Computed values

With DFT-r2SCAN, we obtain for the potassium nickel tantalum oxide K3Ni4Ta3O17 (P3m1) a computed band gap of 0.7 eV.
With DD-r2SCANH with spin-orbit coupling, we obtain for zinc-blende CdSe (F-43m) a computed band gap of 1.8 eV. In the lab, it shows a band gap of 1.67 eV (zincblende).
Calculations on Na6Cd2O2(O2)3 (P3m1) with GW (G0W0 from HSE06) yield a computed band gap of 2.9 eV.
Calculations on the rhodium tungsten oxide Rh2WO6 (P4_2/mnm) with DFT-HSE06 yield a computed band gap of 1.2 eV.
Calculations on cubic antiperovskite Ca3PN with DFT-HSE06 yield a computed band gap of 1.6 eV.
Calculations on the barium iridium sulfide Ba2Ir2S5 (P1) with DFT-r2SCAN yield a computed band gap of 1.5 eV.
With r2SCAN+rVV10, we obtain for SnCu2PS4F (P-1) a computed band gap of 1.5 eV.
With r2SCAN+rVV10, we obtain for ordered HgSn0.5Ge0.5As2 (I-4) a computed band gap of 0.0 eV.
With GW (G0W0 from r2SCAN), we obtain for the thulium sulfide Tm2S3 (Pnma) (remark: 4f levels left out) a computed band gap of 1.8 eV. Experiment gives Tm2S3 (cubic) a band gap of 2.43 eV.
Calculations on YPO4 (I41/a) with DD-r2SCANH with spin-orbit coupling yield a computed band gap of 9.0 eV. Experimentally, YPO4 (I41/amd) has an optical gap of 8.55 eV (powder, 7 K, exciton peak in VUV luminescence excitation spectrum).
With DFT-r2SCAN, we obtain for Sn2BaAsN (C2/m) a computed band gap of 0.0 eV.
With DFT-r2SCAN, we obtain for W2SiO6 (P1) (no spin) a computed band gap of 0.0 eV.
Calculations on the zinc hafnium tin nitride Zn2HfSnN4 (I-4) with DFT-HSE06 yield a computed band gap of 2.7 eV.
With DFT-HSE06, we obtain for Na2B6Se3 (R-3c) a computed band gap of 2.4 eV.
With DFT-HSE06, we obtain for the neodymium ruthenium oxide Nd4Ru2O9 (P-4) (remark: 4f levels left out) a computed band gap of 1.4 eV.
Calculations on the ytterbium manganese iron oxide Yb2MnFeO6 (P2_1/c) with DFT-HSE06 yield a computed band gap of 0.9 eV.